Computed values

Calculations on CuTe2Br in P21/c with HSE06 hybrid DFT yield a computed Eg^dir of 1.60 eV. In the lab, it shows an optical gap of 1.2 eV (single crystal, 298 K, spectral reflectance).

With HSE06 hybrid DFT, we obtain for LaOI (lanthanum oxide iodide) in P4/nmm a computed Eg^dir of 4.59 eV. Measurements on LaOI (P4/nmm) find an optical gap of 4.82 eV (powder, diffuse reflectance edge).

Calculations on SeOBr2 (seleninyl bromide) in P-1 with PBE+D3 yield a computed Eg^dir of 2.42 eV.

With HSE06 hybrid DFT, we obtain for La2SrSe4 in I-42d a computed Eg^dir of 2.64 eV.

With r2SCANh, we obtain for BaI2 (barium diiodide) in Fm-3m a computed Eg^dir of 4.57 eV, a computed E_gap with SO coupling of 4.51 eV, a D_calc of 4.51 g/cm³ and an energy above the convex hull of competing phases of 9 meV per atom. When BaI2 (orthorhombic, Pnma) is measured, the density is 5.15 g/cm³ (298 K).

Calculations on Bi5La3O8Te4 in P4mm with HSE06 hybrid DFT yield a computed Eg^dir of 1.20 eV.

With HSE06 hybrid DFT, we obtain for HgPb2F6 in P-62m a computed Eg^dir of 4.35 eV.

Calculations on NbSr2O3N in Cmcm with HSE06 hybrid DFT yield a computed Eg^dir of 1.51 eV.

Calculations on HgAu3AsO4 in P1 with HSE06+D3 yield a computed Eg^dir of 1.19 eV, a D_calc of 11.10 g/cm³ and an energy above the convex hull of competing phases of 240 meV per atom.

Calculations on TaHf2LuO8 in Fmm2 with r2SCAN meta-GGA yield a computed Eg^dir of 4.76 eV.

Calculations on SnCdTl2Te4 in I-42m with HSE06 hybrid DFT yield a computed Eg^dir of 1.12 eV and a D_calc of 7.03 g/cm³.

With HSE06 hybrid DFT, we obtain for AgLi2Sb in F-43m a computed Eg^dir of 0.91 eV.